Computed values

| compound | space group | case | theory | remark | result | measured |
|---|---|---|---|---|---|---|
| In2TeSe | P6_3mc, #186 | - | r2SCAN+D4 | - | formation energy -0.54 eV/atom | - |
| cubic BaZrO3 | Pm-3m, #221 | -1% uniaxial strain parallel to [111] | PBEsol | - | energy relative to the unstrained cell 1.024 meV/atom; uniaxial stress, positive in tension -2.244 GPa | - |
| BeMnN2 | P63/mmc | - | MACE-MPA-0 (machine-learned potential) | - | lowest optical phonon at the zone centre (negative if imaginary) -220.7 cm⁻¹ | - |
| PbIn2ZrO6 | R32, #155 | - | r²SCAN | - | volume 13.6 Å³/atom | - |
| Cs3Bi2Br9 perovskite | - | +1.5% uniaxial strain parallel to [1-100] | PBEsol | doubtful | shortest distance from Cs to its first shell of neighbours 3.883 Å; longest distance from Cs to its first shell of neighbours 4.071 Å | - |
| NbAs | I41md | on the lattice of NbP | SevenNet-0 (machine-learned potential) | - | elastic constant C44 37.08 GPa; Poisson's ratio (Hill average) 0.391; longitudinal speed of sound in a polycrystal 5.816 km/s; transverse speed of sound in a polycrystal 2.457 km/s; elastic Debye temperature 326.9 K | unstrained NbAs (Weyl semimetal phase, I41md): Debye temperature = 450 K (single crystal, calorimetric, thermal relaxation calorimetry) |
| cubic CsPbBr3 | Pm-3m, #221 | - | PET-OMat-S (machine-learned potential) | - | volume 43.3 Å³/atom | volume = 40.45 Å³/atom (diffraction) |
| pyrite-type PdSe2 | - | - | LAK | doubtful: it includes the strain energy of another functional's geometry | formation energy -0.20 eV/atom | - |
| Ga3AlAsSb3 | P3m1 | - | PBE | - | formation energy -0.17 eV/atom | - |
| ZnNiTe2 | P-3m1, #164 | - | SevenNet-0 (machine-learned potential) | - | lowest optical phonon at the zone centre (negative if imaginary) 31.56 cm⁻¹ | - |
| alpha-CsCl | - | +0.5% isotropic strain within the (001) plane | PET-OMat-S (machine-learned potential) | - | energy relative to the unstrained cell 0.210 meV/atom; mean in-plane stress, positive in tension 0.178 GPa | - |
| AgP2BiSe6 | - | 2D form | revPBE+D3(BJ) | doubtful | ionization potential 5.65 eV | - |